With PBE0, we obtain for Ba3Tb2P4S16 in Pbcn (remark: 4f levels left out) a calculated minimum direct band gap of 4.18 eV.
With PBE+D3, we obtain for monoclinic trilithium borate in #14 an ion-clamped dielectric constant of 2.66.
With LAK, we obtain for orthorhombic chromium(III) oxide chloride in #59 an isotropic shear modulus of 40.6 GPa, an orientation-averaged Young's modulus of 99.9 GPa, a Poisson's ratio (polycrystalline average) of 0.231, an elastic constant C11 of 209 GPa, an elastic constant C12 of 42.1 GPa and an elastic constant C13 of 28.7 GPa.
With r²SCAN+rVV10, we obtain for cubic intermetallic Ni2ZrSn in #225 a cell volume per atom of 15 A^3/atom. Measurements on Ni2ZrSn (Fm-3m) find a volume of 15.45 Å³/atom (diffraction).
With B3LYP, we obtain for orthorhombic dysprosium ferrite (remark: 4f moments left out) a μ_spin(Fe) of 3.92 Bohr magnetons.
Calculations on calcite CaCO3 in R-3c with optB88-vdW yield a formation energy per atom of -2.5 eV/atom. When it is measured, the formation enthalpy is -1207 kJ/mol (marble (calcite), 298 K).
With vdW-DF3-opt2, we obtain for cubic intermetallic ErPdBi in #216 a cell volume per atom of 24 A^3/atom.
With r²SCAN0, we obtain for Ni3Si in Pm-3m a formation energy per atom of -0.3 eV/atom. In the lab, it shows a formation enthalpy of -148.5 kJ/mol (L12).
With GGA-PBE, we obtain for monoclinic Pb4(BO3)2(SO4) in #14 a cell volume per atom of 16 A^3/atom. As measured, it has a volume of 14.55 Å³/atom (294 K, diffraction).
With GGA-PBEsol, we obtain for RuIn3 in P42/mnm a formation energy per atom of -0.1 eV/atom.
With r²SCAN+D4, we obtain for hexagonal manganese monoarsenide a net magnetization of 1.8 μ_B/atom. In the lab, it shows a saturation moment per atom of 1.7 μB (NiAs type, extrapolated to 0 K, magnetization).
Calculations on spinel CdCr2O4 in Fd-3m (on the r2SCAN+D3 structure) with HSE06 (remark: on the structure from r²SCAN+D3, of the electrons alone, at long wavelengths) yield a refr. index of 2.11 and a birefringence of 0.000.
With HSE06, we obtain for Sm-211 (BaSm2CuO5) (remark: 4f levels left out) a calculated energy band gap of 3.6 eV.
With revPBE+D3, we obtain for monoclinic NaSmP2S6 in #14 a unit-cell parameter a of 11.302 Å, a b-axis lattice constant of 7.194 Å, a lattice parameter c of 10.894 Å and a β of 111.35 degrees.
With LDA, we obtain for tetragonal spinel lithium zinc niobate (remark: of the electrons alone, at long wavelengths) a refr. index of 2.15 and a birefringence of 0.0419.
With r²SCAN0, we obtain for α-bismuth sesquioxide a calculated energy band gap of 4.6 eV. Measurements on it find a band gap of 2.8 eV (α, monoclinic).
With vdW-DF3-opt2, we obtain for rocksalt caesium fluoride a cell volume per atom of 27 A^3/atom. Measurements on CsF (Fm-3m) find a volume of 27.11 Å³/atom (diffraction).
Calculations on D024 TiNi3 with r²SCAN0 yield a unit-cell parameter a of 5.004 Å and a lattice parameter c of 8.186 Å. In experiments on it, a = 5.093, c = 8.32 Å (DO24).
Calculations on monoclinic Tl2TeI6 in #14 with r²SCAN, corrected for spin-orbit coupling yield a calculated energy band gap of 1.6 eV. As measured, it has an optical gap of 1.47 eV (optical).
With PBE0, we obtain for α-NbO2 in I41/a an elastic constant C33 of 411 GPa, an elastic constant C44 of 95.7 GPa and an elastic constant C66 of 61.7 GPa. As measured, it has a C33 of 388 GPa (single crystal, 293 K), a C44 of 94 GPa (295 K, ultrasonic velocities) and a C66 of 57 GPa (low-temperature phase (distorted rutile), single crystal, low temperature).
With r²SCAN+rVV10, corrected for spin-orbit coupling, we obtain for carlinite (dithallium sulfide) a calculated minimum direct band gap of 1.13 eV. Experimentally, it has a band gap of 1.12 eV (anti-CdI2-type superstructure, optical absorption).
Calculations on tetragonal FeSb2O4 in #135 with PBE0 yield a cell volume per atom of 16 A^3/atom. When FeSb2O4 (P42/mbc) is measured, the volume is 15.58 Å³/atom (diffraction).
With LAK, we obtain for orthorhombic YF3 in Pnma a calculated energy band gap of 8.6 eV.
With SCAN, we obtain for CsVO3 in Pbcm a formation energy per atom of -2.6 eV/atom.